Computed values

DFT-PBEsol gives YSc2N3 [P-3m1] (+0.5% biaxial strain in the (0001) plane) a perpendicular strain ε<sub>⊥</sub> along the (0001) normal of -0.239 %.

DFT-PBEsol predicts that tetragonal La<sub>2</sub>MnFeO<sub>6</sub> [P4/mmm] (under 5 GPa pressure) has a lattice constant a of 3.780 Å, a lattice parameter c of 7.598 Å, a density of 7.414 g cm⁻³, a mean NN distance of 2.042 Å and an average distance from the Mn site to its 6 nearest neighbors of 1.888 Å.

revPBE gives tetragonal RuCo<sub>2</sub>NiSi<sub>8</sub> [P4/mmm] a density of states N(E) averaged over approximately E<sub>F</sub> ± 0.4 eV of 0.352 states/eV per atom.

rev-vdW-DF2 gives trigonal MoSnS<sub>2</sub>Se<sub>2</sub> [P3m1] a density of 5.643 g cm⁻³, a mean NN distance of 2.567 Å, a lattice constant a of 3.445 Å, a lattice parameter c of 12.50 Å and an average distance from the Mo site to its 6 nearest neighbors of 2.526 Å.

DFT-PBE gives Si5C3 [P-43m] (+3% biaxial strain in the (001) plane, other dimensions held) a ΔE vs. the undeformed cell of 23.61 meV per atom and a mean in-plane stress (negative in compression) of 9.880 GPa.

DFT-PBEsol gives monoclinic Fe<sub>3</sub>Co<sub>8</sub>Pd [P2/m] ((010) biaxial strain, ε<sub>∥</sub> = +2%, ε<sub>⊥</sub> = 0) a density of states N(E) averaged over approximately E<sub>F</sub> ± 0.4 eV of 1.099 states/eV per atom, a spin polarization near the Fermi level of -55.42 %, a largest local spin magnetic moment μ<sub>spin</sub> of 2.673 μ_B and a mean in-plane stress (negative in compression) of 8.583 GPa.

PBE+D3(BJ) predicts that tetragonal CuSnO<sub>2</sub> [P4mm] (remark: without LO-TO splitting) has a top zone-centre optical mode of 529 cm-1.

PBE+D3 gives trigonal Se [P3<sub>1</sub>21] (remark: doubtful: it relaxed to a cell whose proportions differ from the given one's by over 8%) a mean atomic volume of 26.0 Å³/atom. Measurements on Se (P3121) find a volume of 27.26 Å³/atom (diffraction).

DFT-PBE gives trigonal Au<sub>5</sub>Ag<sub>6</sub>Sn<sub>3</sub> [P3m1] (remark: doubtful: it includes the strain energy of another functional's geometry) a formation enthalpy of 0.13 eV per atom.

DFT-r2SCAN gives cubic MgF<sub>2</sub> [Pa-3] a mean atomic volume of 10.1 Å³/atom. In the lab, MgF2 (P42/mnm) shows a volume of 10.88 Å³/atom (diffraction).

DFT-r2SCAN predicts that cubic WO<sub>3</sub> [Pm-3m] has a shear modulus (VRH average) of 136.0 GPa, a modulus of elasticity (Hill average) of 346.6 GPa, a stiffness matrix element C11 of 663.1 GPa, a stiffness matrix element C12 of 51.76 GPa and a stiffness matrix element C44 of 73.55 GPa.

DFT-r2SCAN predicts that monoclinic Y<sub>4</sub>AsO<sub>4</sub>Cl [P2/m] (uniaxially strained by +1% along [010], zero transverse strain) has a mean NN distance of 2.385 Å, a minimum distance from Y to its nearest neighbors of 2.236 Å and a largest Y–ligand distance in the first coordination shell of 2.365 Å.

DFT-PBE predicts that orthorhombic Pb<sub>2</sub>SnTiO<sub>6</sub> [Pmm2] has a reciprocal of the direction-averaged inverse hole effective mass of 0.624 m0.

PET-OMat-S (machine-learned potential) gives rhombohedral Co<sub>2</sub>PdNi<sub>4</sub> [R-3m] (remark: without LO-TO splitting) a top zone-centre optical mode of 290 cm-1.

DFT-PBE gives monoclinic TlTi<sub>5</sub>Se<sub>8</sub> [C2/m] (under 2 GPa pressure) a lattice constant a of 18.68 Å, a b-axis lattice constant of 3.536 Å, a lattice parameter c of 9.107 Å, a density of 6.126 g cm⁻³, a mean NN distance of 2.590 Å and a minimum distance from Tl to its nearest neighbors of 3.424 Å. Experiment gives TlTi5Se8 (C2/m) a = 18.773, b = 3.583, c = 9.107 Å (diffraction, on the paper's own axes).

rev-vdW-DF2 gives monoclinic Ge<sub>8</sub>SSe<sub>7</sub> [Cm] an effective mass of electrons of 0.24 m0.